DFT results

formula & symmetry & system & method & result & observed \\
\hline
ordered Ga0.75Al0.25Sb & R3m, No. 160 & - & DFT-PBE & a-axis lattice constant 4.403 Å; unit-cell parameter c 43.01 Å; mass per unit volume 4.990 g/cm^3; average nearest-neighbor distance 2.691 Å; shortest center-to-vertex distance in the Al coordination polyhedron 2.693 Å; first-shell Al bond distance (max.) 2.700 Å & - \\
Ti2Ga & P63/mmc & at 7.5 GPa & DFT (LDA) & a-axis lattice constant 4.365 Å; unit-cell parameter c 5.212 Å; mass per unit volume 6.391 g/cm^3; average nearest-neighbor distance 2.549 Å; shortest center-to-vertex distance in the Ga coordination polyhedron 2.520 Å; first-shell Ga bond distance (max.) 2.837 Å & Ti2Ga (B8_2, P63/mmc) at ambient pressure: a = 4.51, c = 5.5 Å \\
NbWS2Se2 & P-6m2, No. 187 & +1.5% axial strain in the [0001] direction & PBE+D3(BJ) & a-axis lattice constant 3.272 Å; unit-cell parameter c 12.59 Å; mass per unit volume 7.095 g/cm^3; average nearest-neighbor distance 2.503 Å; shortest center-to-vertex distance in the Nb coordination polyhedron 2.570 Å; first-shell Nb bond distance (max.) 2.570 Å & - \\
ferroelectric lithium metaniobate & R3c, No. 161 & under biaxial strain of -0.75% in the (0001) plane & DFT-PBE & a-axis lattice constant 5.147 Å; unit-cell parameter c 14.06 Å; mass per unit volume 4.564 g/cm^3; average nearest-neighbor distance 1.918 Å; shortest center-to-vertex distance in the Nb coordination polyhedron 1.883 Å; first-shell Nb bond distance (max.) 1.883 Å & unstrained LiNbO3 (R3c): a = 5.148, c = 13.848 Å (powder XRD); unstrained LiNbO3 (trigonal, R3c): density = 4.65 g/cm³ \\
ilmenite-type magnesium metasilicate & - & under biaxial strain of +1.5% in the (0001) plane & DFT-PBEsol & a-axis lattice constant 4.819 Å; unit-cell parameter c 13.49 Å; mass per unit volume 3.687 g/cm^3; average nearest-neighbor distance 1.834 Å; shortest center-to-vertex distance in the Mg coordination polyhedron 2.014 Å; first-shell Mg bond distance (max.) 2.189 Å & unstrained MgSiO3 (ilmenite type, R-3): a = 4.728, c = 13.559 Å; unstrained MgSiO3 (ilmenite, R-3): density = 3.81 g/cm³ (from X-ray cell) \\
AlBSb2 & Pmma & at 1.5 GPa & rev-vdW-DF2 & a-axis lattice constant 5.366 Å; b-axis length 4.420 Å; unit-cell parameter c 7.234 Å; mass per unit volume 5.445 g/cm^3; average nearest-neighbor distance 2.371 Å; shortest center-to-vertex distance in the Sb coordination polyhedron 2.228 Å & - \\
Pb2SnTiO6 & P4/mmm, No. 123 & - & DFT-PBE & a-axis lattice constant 5.709 Å; unit-cell parameter c 4.065 Å; mass per unit volume 8.485 g/cm^3; average nearest-neighbor distance 2.164 Å & - \\
ordered In0.5Ga0.5Sb & P3m1, No. 156 & -2% axial strain in the [11-20] direction & DFT-PBEsol & a-axis lattice constant 4.454 Å; unit-cell parameter c 7.377 Å; mass per unit volume 5.685 g/cm^3; average nearest-neighbor distance 2.689 Å; shortest center-to-vertex distance in the Sb coordination polyhedron 2.655 Å; first-shell Sb bond distance (max.) 2.820 Å & - \\
Cu3Sn & Pmmn & - & DFT-PBE & a-axis lattice constant 4.346 Å; b-axis length 5.499 Å; unit-cell parameter c 4.905 Å; mass per unit volume 8.766 g/cm^3; average nearest-neighbor distance 2.650 Å; shortest center-to-vertex distance in the Cu coordination polyhedron 2.619 Å & a = 4.32, b = 5.49, c = 4.74 Å (diffraction, on the paper's own axes), density = 8.9 g/cm³ (orthorhombic Cu3Ti type) \\
ordered In0.75Ga0.25Se & P3m1, No. 156 & - & PBE+D3(BJ) & a-axis lattice constant 3.966 Å; unit-cell parameter c 16.48 Å; mass per unit volume 5.402 g/cm^3; average nearest-neighbor distance 2.615 Å; shortest center-to-vertex distance in the Ga coordination polyhedron 2.538 Å; first-shell Ga bond distance (max.) 2.626 Å & - \\
TaSiC2 & Pm, No. 6 & - & DFT (LDA) & a-axis lattice constant 5.661 Å; b-axis length 3.182 Å; unit-cell parameter c 13.15 Å; mass per unit volume 8.170 g/cm^3; average nearest-neighbor distance 1.919 Å; β angle of the conventional unit cell 91.26 deg & - \\
Ru2HgSi & P4/mmm, No. 123 & - & DFT-PBEsol & a-axis lattice constant 2.924 Å; unit-cell parameter c 6.781 Å; mass per unit volume 12.34 g/cm^3; average nearest-neighbor distance 2.581 Å; shortest center-to-vertex distance in the Si coordination polyhedron 2.475 Å; first-shell Si bond distance (max.) 2.475 Å & - \\
ZrCo3Si7 & R-3c, No. 167 & - & DFT-PBE & a-axis lattice constant 7.263 Å; unit-cell parameter c 18.85 Å & - \\
Ga3PAs2 & Pmm2 & - & DFT-PBEsol & a-axis lattice constant 3.952 Å; b-axis length 11.86 Å; unit-cell parameter c 5.573 Å; mass per unit volume 4.960 g/cm^3; average nearest-neighbor distance 2.398 Å; shortest center-to-vertex distance in the P coordination polyhedron 2.366 Å & - \\
YCrO4 & I41/a & +1% biaxial strain in the (001) plane & DFT-PBE & a-axis lattice constant 5.090 Å; unit-cell parameter c 11.23 Å; mass per unit volume 4.677 g/cm^3; average nearest-neighbor distance 1.833 Å; shortest center-to-vertex distance in the Y coordination polyhedron 2.374 Å; first-shell Y bond distance (max.) 2.409 Å & unstrained YCrO4 (I41/a): a = 5, c = 11.259 Å (synchrotron powder XRD) \\
MnP-type nickel monosilicide & Pnma, No. 62 & - & DFT-PBE & a-axis lattice constant 5.143 Å; b-axis length 3.391 Å; unit-cell parameter c 5.602 Å; mass per unit volume 5.899 g/cm^3; average nearest-neighbor distance 2.287 Å; shortest center-to-vertex distance in the Si coordination polyhedron 2.287 Å & a = 5.178, b = 3.331 Å (orthorhombic Pnma, Pnma setting, powder XRD, on the paper's own axes), density = 5.92 g/cm³ (orthorhombic, theoretical density) \\
ordered AlP0.5As0.5 & P3m1, No. 156 & under biaxial strain of +0.75% in the (0001) plane & DFT-r2SCAN & a-axis lattice constant 3.973 Å; unit-cell parameter c 19.25 Å; mass per unit volume 3.026 g/cm^3; average nearest-neighbor distance 2.404 Å; shortest center-to-vertex distance in the Al coordination polyhedron 2.374 Å; first-shell Al bond distance (max.) 2.457 Å & - \\
TaNbO5 & Pmc2_1, No. 26 & under biaxial strain of -1.5% in the (001) plane & DFT-r2SCAN & a-axis lattice constant 3.504 Å; b-axis length 11.88 Å; unit-cell parameter c 5.625 Å; mass per unit volume 5.016 g/cm^3; average nearest-neighbor distance 1.853 Å; shortest center-to-vertex distance in the Ta coordination polyhedron 1.820 Å & - \\
MgSnV2O8 & Amm2, No. 38 & - & DFT-PBE & a-axis lattice constant 5.932 Å; b-axis length 5.456 Å; unit-cell parameter c 9.261 Å; mass per unit volume 4.132 g/cm^3; average nearest-neighbor distance 1.859 Å & - \\
ordered Sn0.75Si0.25O2 & Pmmm, No. 47 & under biaxial strain of -1% in the (010) plane & DFT-PBE & a-axis lattice constant 3.086 Å; b-axis length 6.612 Å; unit-cell parameter c 6.636 Å; mass per unit volume 6.282 g/cm^3; average nearest-neighbor distance 1.961 Å; shortest center-to-vertex distance in the Si coordination polyhedron 1.867 Å & - \\
Pb2ScTaO6 & P4/mmm & at 8 GPa & DFT-PBE & a-axis lattice constant 4.026 Å; unit-cell parameter c 8.122 Å; mass per unit volume 9.285 g/cm^3; average nearest-neighbor distance 2.132 Å & - \\
HfCuGe & I4/mmm, No. 139 & - & DFT-PBEsol & a-axis lattice constant 3.743 Å; unit-cell parameter c 13.36 Å; mass per unit volume 11.17 g/cm^3; average nearest-neighbor distance 2.586 Å & a = 3.764 Å (single crystal, single-crystal X-ray diffraction) \\
HfZrTi2Se8 & C222 & - & DFT-r2SCAN & a-axis lattice constant 7.374 Å; b-axis length 11.04 Å; unit-cell parameter c 7.374 Å; mass per unit volume 5.519 g/cm^3; average nearest-neighbor distance 2.570 Å & - \\
Zn2GeSiN4 & P21 & -2% uniaxial strain along [100] & DFT-PBE & a-axis lattice constant 5.290 Å; b-axis length 5.165 Å; unit-cell parameter c 6.453 Å; mass per unit volume 5.415 g/cm^3; average nearest-neighbor distance 1.851 Å; shortest center-to-vertex distance in the Ge coordination polyhedron 1.857 Å & - \\